Simulation summary

According to RPBE, CaMgSi2O6 diopside has an isotropic shear modulus of 57.6 GPa, an isotropic Young's modulus of 141 GPa, an isotropic Poisson's ratio of 0.227, an elastic constant C11 of 160 GPa, an elastic constant C12 of 50.5 GPa and an elastic constant C13 of 43.3 GPa. Experiment gives it a shear modulus of 67 GPa (clinopyroxene, 298 K), a Young's modulus of 160.3 GPa (diopside) and a Poisson's ratio of 0.25 (diopside, isotropic Voigt-Reuss-Hill average from single-crystal elastic constants). At the GGA-PBE level, C (Fd-3m) shows an isotropic shear modulus of 518 GPa, an isotropic Young's modulus of 1111 GPa, an isotropic Poisson's ratio of 0.0729, an elastic constant C11 of 1051 GPa, an elastic constant C12 of 125 GPa and an elastic constant C13 of 125 GPa. In the lab, it shows a shear modulus of 534.3 GPa (diamond, Brillouin scattering), a Young's modulus of 1141 GPa (diamond), a Poisson's ratio of 0.07 (diamond, indenter), a C11 of 1076 GPa (diamond, single crystal, 298 K, adiabatic) and a C12 of 125 GPa (diamond, single crystal, 298 K, adiabatic). According to r2SCAN+D4, NaClO3 (P2_13, #198) has an isotropic shear modulus of 16.4 GPa, an isotropic Young's modulus of 42.1 GPa, an isotropic Poisson's ratio of 0.284, an elastic constant C11 of 62.3 GPa, an elastic constant C12 of 17.6 GPa and an elastic constant C13 of 17.6 GPa. As measured, it has a shear modulus of 13.56 GPa (cubic, 298 K, Hill average of single-crystal constants, resonance), a Poisson's ratio of 0.277 (cubic, 298 K, Hill average of single-crystal constants, resonance), a C11 of 49.6 GPa (cubic) and a C12 of 14.2 GPa (cubic, single crystal, 298 K). At the vdW-DF3-opt2 level, BaMn2P2 (I4/mmm) shows an isotropic shear modulus of 50.4 GPa, an isotropic Young's modulus of 128 GPa, an isotropic Poisson's ratio of 0.270, an elastic constant C11 of 150 GPa, an elastic constant C12 of 74.4 GPa and an elastic constant C13 of 67.3 GPa. At the BEEF-vdW level, scheelite-type CaMoO4 shows an isotropic shear modulus of 33.6 GPa, an isotropic Young's modulus of 86.4 GPa, an isotropic Poisson's ratio of 0.286, an elastic constant C11 of 123 GPa, an elastic constant C12 of 45.3 GPa and an elastic constant C13 of 42.3 GPa. In experiments on it, the shear modulus is 39.9 GPa (powellite, single crystal, 298 K, isotropic average), the Young's modulus is 103 GPa, the Poisson's ratio is 0.29, the C11 is 144.7 GPa (single crystal), the C12 is 65 GPa (powellite, single crystal, 298 K) and the C13 is 44.8 GPa (single crystal, 293 K). At the revPBE+D3 level, alpha-La shows an isotropic shear modulus of 19.2 GPa, an isotropic Young's modulus of 46.2 GPa, an isotropic Poisson's ratio of 0.202, an elastic constant C11 of 54.3 GPa, an elastic constant C12 of 17.4 GPa and an elastic constant C13 of 6.8 GPa. Measurements on it find a shear modulus of 14.9 GPa (dhcp), a Young's modulus of 36.6 GPa (dhcp, 300 K) and a Poisson's ratio of 0.29 (polycrystal, 298 K). At the vdW-DF3-opt2 level, cubic Lu2O3 shows an isotropic shear modulus of 70.7 GPa, an isotropic Young's modulus of 185 GPa, an isotropic Poisson's ratio of 0.304, an elastic constant C11 of 237 GPa, an elastic constant C12 of 118 GPa and an elastic constant C13 of 118 GPa. In experiments on it, the shear modulus is 69.31 GPa (Mn2O3 type, polycrystal, 293 K, 96% dense, resonance), the Young's modulus is 200 GPa (ceramic) and the Poisson's ratio is 0.287 (293 K). At the vdW-DF2 level, CeOs4P12 (Im-3) shows an isotropic shear modulus of 104 GPa, an isotropic Young's modulus of 246 GPa, an isotropic Poisson's ratio of 0.185, an elastic constant C11 of 273 GPa, an elastic constant C12 of 59.5 GPa and an elastic constant C13 of 59.5 GPa. At the r2SCAN+rVV10 level, euclase (BeAlSiO4(OH)) shows an isotropic shear modulus of 101 GPa, an isotropic Young's modulus of 250 GPa, an isotropic Poisson's ratio of 0.238, an elastic constant C11 of 300 GPa, an elastic constant C12 of 88.2 GPa and an elastic constant C13 of 106 GPa. At the r2SCAN+rVV10 level, benitoite (BaTiSi3O9) shows an isotropic shear modulus of 61.4 GPa, an isotropic Young's modulus of 158 GPa, an isotropic Poisson's ratio of 0.287, an elastic constant C11 of 200 GPa, an elastic constant C12 of 72.0 GPa and an elastic constant C13 of 87.2 GPa. According to BLYP, CdSb-type ZnSb has an isotropic shear modulus of 23.5 GPa, an isotropic Young's modulus of 57.7 GPa, an isotropic Poisson's ratio of 0.227, an elastic constant C11 of 55.6 GPa, an elastic constant C12 of 22.0 GPa and an elastic constant C13 of 22.7 GPa. Measurements on ZnSb (Pbca) find a shear modulus of 32.16 GPa (single crystal, 300 K, Hill average of ultrasonic elastic constants), a Young's modulus of 80.6 GPa (single crystal, 300 K, Hill average of ultrasonic elastic constants) and a Poisson's ratio of 0.253 (single crystal, 300 K, Hill average of ultrasonic elastic constants). At the AM05 level, rock-salt EuS (Fm-3m) shows an isotropic shear modulus of 43.5 GPa, an isotropic Young's modulus of 104 GPa, an isotropic Poisson's ratio of 0.201, an elastic constant C11 of 156 GPa, an elastic constant C12 of 9.2 GPa and an elastic constant C13 of 9.2 GPa. Experimentally, it has a C11 of 131 GPa (cubic, 77 K) and a C12 of 11 GPa (cubic, 77 K). According to rVV10, antifluorite Mg2Sn (Fm-3m) has an isotropic shear modulus of 25.5 GPa, an isotropic Young's modulus of 62.9 GPa, an isotropic Poisson's ratio of 0.232, an elastic constant C11 of 66.3 GPa, an elastic constant C12 of 25.5 GPa and an elastic constant C13 of 25.5 GPa. Experiment gives Mg2Sn (Fm-3m) a shear modulus of 34.2 GPa (Voigt average from measured stiffnesses), a C11 of 82.4 GPa (sound velocities) and a C12 of 20.8 GPa (sound velocities). At the r²SCAN level, lakargiite (CaZrO3) shows an isotropic shear modulus of 93.7 GPa, an elastic constant C12 of 91.0 GPa, an elastic constant C33 of 268 GPa and an elastic constant C44 of 84.8 GPa. According to r2SCANh, jamesonite Pb4FeSb6S14 has an isotropic shear modulus of 14.0 GPa, an isotropic Young's modulus of 36.0 GPa, an isotropic Poisson's ratio of 0.290, an elastic constant C11 of 43.0 GPa, an elastic constant C12 of 17.9 GPa and an elastic constant C13 of 27.7 GPa. At the r2SCANh level, antifluorite Be2B (Fm-3m) shows an isotropic shear modulus of 114 GPa, an isotropic Young's modulus of 272 GPa, an isotropic Poisson's ratio of 0.197, an elastic constant C11 of 261 GPa, an elastic constant C12 of 94.0 GPa and an elastic constant C13 of 94.0 GPa. As measured, Be2B (Fm-3m) has a shear modulus of 130 GPa (ceramic, contains BeO and BeB2 impurities, some porosity). According to HSE06+D3, half-Heusler ZrCoSb (F-43m, #216) has an isotropic shear modulus of 102 GPa, an isotropic Young's modulus of 254 GPa, an isotropic Poisson's ratio of 0.252, an elastic constant C11 of 344 GPa, an elastic constant C12 of 84.0 GPa and an elastic constant C13 of 84.0 GPa. As measured, it has a Young's modulus of 207 GPa (half-Heusler, polycrystal, PEM). According to revPBE+D3, rock-salt SrO (Fm-3m, #225) has an isotropic shear modulus of 57.8 GPa, an isotropic Young's modulus of 142 GPa, an isotropic Poisson's ratio of 0.229, an elastic constant C11 of 176 GPa, an elastic constant C12 of 43.1 GPa and an elastic constant C13 of 43.1 GPa. When it is measured, the shear modulus is 59.1 GPa (rock salt, single crystal, 298 K, Hill average from single-crystal constants, ultrasonic pulse), the Young's modulus is 143 GPa (cubic, polycrystal, 293 K), the Poisson's ratio is 0.212 (rock salt, single crystal, 300 K, Hill average from single-crystal constants, ultrasonic pulse), the C11 is 160.1 GPa (rock salt, single crystal) and the C12 is 46 GPa (298 K). According to PBE+D3, β-AgI (P63mc) has an isotropic shear modulus of 4.37 GPa, an isotropic Young's modulus of 12.5 GPa, an isotropic Poisson's ratio of 0.433, an elastic constant C11 of 36.8 GPa, an elastic constant C12 of 29.1 GPa and an elastic constant C13 of 26.8 GPa. When it is measured, the shear modulus is 4.4 GPa (β), the Young's modulus is 12 GPa (β), the Poisson's ratio is 0.413 (wurtzite, 298 K, Hill average of measured single-crystal constants, ultrasonic pulse), the C11 is 29.3 GPa (295 K), the C12 is 21.3 GPa (wurtzite, 298 K) and the C13 is 19.6 GPa (β, single crystal, 298 K, constant electric field). According to HSE, fluorite-type SrCl2 (Fm-3m) has an isotropic shear modulus of 14.3 GPa, an isotropic Young's modulus of 37.8 GPa, an isotropic Poisson's ratio of 0.323, an elastic constant C11 of 70.6 GPa, an elastic constant C12 of 18.1 GPa and an elastic constant C13 of 18.1 GPa. In experiments on SrCl2 (Fm-3m), the shear modulus is 14.69 GPa (fluorite, 300 K, Hill average from single-crystal constants, resonance), the Poisson's ratio is 0.292, the C11 is 68 GPa (fluorite, single crystal, 300 K, ultrasonic) and the C12 is 17.3 GPa (195 K, ultrasonic pulse echo). At the rVV10 level, C54 TiSi2 (Fddd, #70) shows an isotropic shear modulus of 111 GPa, an isotropic Young's modulus of 262 GPa, an isotropic Poisson's ratio of 0.180, an elastic constant C11 of 305 GPa, an elastic constant C12 of 21.8 GPa and an elastic constant C13 of 79.1 GPa. In the lab, TiSi2 (Fddd) shows a shear modulus of 116.9 GPa (single crystal, Hill average of Nakamura's measured elastic constants), a Young's modulus of 258.9 GPa (293 K) and a Poisson's ratio of 0.24. At the rev-vdW-DF2 level, blue gold (AuIn2) shows an isotropic shear modulus of 18.0 GPa, an isotropic Young's modulus of 48.8 GPa, an isotropic Poisson's ratio of 0.360, an elastic constant C11 of 80.5 GPa, an elastic constant C12 of 46.9 GPa and an elastic constant C13 of 46.9 GPa. At the r2SCAN0 level, 413 MAX phase AlTi4N3 shows an isotropic shear modulus of 169 GPa, an isotropic Young's modulus of 409 GPa, an isotropic Poisson's ratio of 0.208, an elastic constant C11 of 463 GPa, an elastic constant C12 of 134 GPa and an elastic constant C13 of 122 GPa. In experiments on AlTi4N3 (P63/mmc), the shear modulus is 127 GPa (polycrystal, less than 1 vol% TiN), the Young's modulus is 310 GPa and the Poisson's ratio is 0.22. According to r2SCAN+rVV10, h-HoMnO3 has an isotropic shear modulus of 79.1 GPa, an isotropic Young's modulus of 207 GPa, an isotropic Poisson's ratio of 0.307, an elastic constant C11 of 240 GPa, an elastic constant C12 of 124 GPa and an elastic constant C13 of 139 GPa. According to r2SCANh, Mo (Im-3m) has an isotropic shear modulus of 138 GPa, an isotropic Young's modulus of 357 GPa, an isotropic Poisson's ratio of 0.291, an elastic constant C11 of 520 GPa, an elastic constant C12 of 167 GPa and an elastic constant C13 of 167 GPa. In the lab, it shows a shear modulus of 126 GPa (bcc), a Young's modulus of 325 GPa (bcc, 298 K), a Poisson's ratio of 0.3, a C11 of 464.7 GPa (bcc, single crystal, listed beside 0 K calculations) and a C12 of 176 GPa (single crystal, 293 K, ultrasonic). At the rev-vdW-DF2 level, PdCrO2 (R-3m) shows an isotropic shear modulus of 63.4 GPa, an isotropic Young's modulus of 170 GPa, an isotropic Poisson's ratio of 0.339, an elastic constant C11 of 218 GPa, an elastic constant C12 of 99.9 GPa and an elastic constant C13 of 144 GPa. According to r2SCAN0, rock-salt LiF has an isotropic shear modulus of 61.2 GPa, an isotropic Young's modulus of 147 GPa, an isotropic Poisson's ratio of 0.201, an elastic constant C11 of 147 GPa, an elastic constant C12 of 49.2 GPa and an elastic constant C13 of 49.2 GPa. Experimentally, it has a shear modulus of 46 GPa (polycrystal, 298 K), a Young's modulus of 118.64 GPa (NaCl structure, polycrystal, 298 K, Voigt-Reuss-Hill average of single-crystal constants, from single-crystal elastic constants), a Poisson's ratio of 0.225, a C11 of 113.97 GPa (NaCl type, single crystal, 298 K) and a C12 of 47.67 GPa (NaCl type, single crystal, 298 K). According to GGA-PBE, argutite (GeO2) has an isotropic shear modulus of 123 GPa, an isotropic Young's modulus of 307 GPa, an isotropic Poisson's ratio of 0.248, an elastic constant C11 of 259 GPa, an elastic constant C12 of 140 GPa and an elastic constant C13 of 152 GPa. Measurements on it find a shear modulus of 150 GPa (tetragonal), a Young's modulus of 378 GPa (tetragonal), a Poisson's ratio of 0.256 (rutile, 293 K, Hill average of single-crystal elastic constants, ultrasonic pulse), a C11 of 337.2 GPa (rutile structure, 298 K), a C12 of 188.2 GPa (rutile structure, 298 K) and a C13 of 187.4 GPa (rutile structure, 298 K). According to GGA-PBE, B2 RuAl (Pm-3m) has an isotropic shear modulus of 106 GPa, an isotropic Young's modulus of 271 GPa, an isotropic Poisson's ratio of 0.279, an elastic constant C11 of 317 GPa, an elastic constant C12 of 149 GPa and an elastic constant C13 of 149 GPa. Measurements on it find a shear modulus of 106 GPa (polycrystal, experimental column of Table 8), a Young's modulus of 267 GPa and a Poisson's ratio of 0.28 (polycrystal, experimental column of Table 8). At the r2SCAN+U level, NiSO4·H2O (C2/c) shows an isotropic shear modulus of 33.7 GPa, an isotropic Young's modulus of 86.8 GPa, an isotropic Poisson's ratio of 0.288, an elastic constant C11 of 165 GPa, an elastic constant C12 of 71.1 GPa and an elastic constant C13 of 40.3 GPa. At the r2SCAN+D4 level, PbAlO(BO3) (Pnma, #62) shows an isotropic shear modulus of 55.1 GPa, an isotropic Young's modulus of 137 GPa, an isotropic Poisson's ratio of 0.248, an elastic constant C11 of 92.8 GPa, an elastic constant C12 of 39.1 GPa and an elastic constant C13 of 90.2 GPa. At the HSEsol level, phenacite (Be2SiO4) shows an isotropic shear modulus of 104 GPa, an isotropic Young's modulus of 265 GPa, an isotropic Poisson's ratio of 0.275, an elastic constant C11 of 340 GPa, an elastic constant C12 of 146 GPa and an elastic constant C13 of 95.9 GPa. As measured, it has a shear modulus of 98.9 GPa (isotropic average of measured elastic constants), a C11 of 341.9 GPa (phenacite, single crystal, 298 K), a C12 of 148 GPa (phenacite, single crystal, 298 K) and a C13 of 136 GPa (phenacite, single crystal, 298 K).